Computed values

DFT-PBE predicts that Na3H6VO7 (R3) has a cell length a of 8.596 Å and a lattice constant c of 7.839 Å. In experiments on it, a = 8.51, c = 7.788 Å (298 K, X-ray diffraction).

DFT-PBE predicts that nitrogen replacing oxygen (next to 1 Ga and 3 Mg) in aluminum gallium magnesium oxide AlGaMgO4 (R3m) (x_N = 25%) has a cell length a of 3.145 Å, a lattice constant c of 26.95 Å, a doped-site bond distance d_avg, averaged over the 4 nearest neighbours of 2.051 Å and a per-atom volume change ΔV/V0 of 3.395 %.

DFT-r2SCAN gives silicon replacing gallium in Fe-Ga compound FeGa (Pm-3m) (sublattice concentration 1/16) a cell length a of 2.933 Å, a doped-site bond distance d_avg, averaged over the 8 nearest neighbours of 2.379 Å and a per-atom volume change ΔV/V0 of -0.265 %.

DFT-PBEsol gives the hafnium cobalt silicide HfCoSi (F-43m) a cell length a of 5.718 Å, a volumetric mass density of 9.431 g/cc, a mean distance to the closest neighbouring atom of 2.476 Å and a closest atom–atom distance of 2.476 Å.

DFT-PBE gives HgZn2S2Se (P3m1) a cell length a of 4.003 Å and a lattice constant c of 20.22 Å.

DFT-PBE predicts that ZnCd3Se2Te2 (P3m1) has a cell length a of 4.447 Å and a lattice constant c of 14.66 Å.

DFT-PBE predicts that KO4I (I41/a) has a cell length a of 5.864 Å and a lattice constant c of 12.97 Å. When KO4I (I41/a) is measured, a = 5.73, c = 12.604 Å (tetragonal, H0_4).

DFT-r2SCAN predicts that PdNi4 (C2/m) has a cell length a of 8.374 Å, a cell parameter along the b axis of 2.575 Å, a lattice constant c of 6.201 Å, a volumetric mass density of 9.819 g/cc, a mean distance to the closest neighbouring atom of 2.452 Å and an interaxial angle β in the conventional cell of 120.3 deg.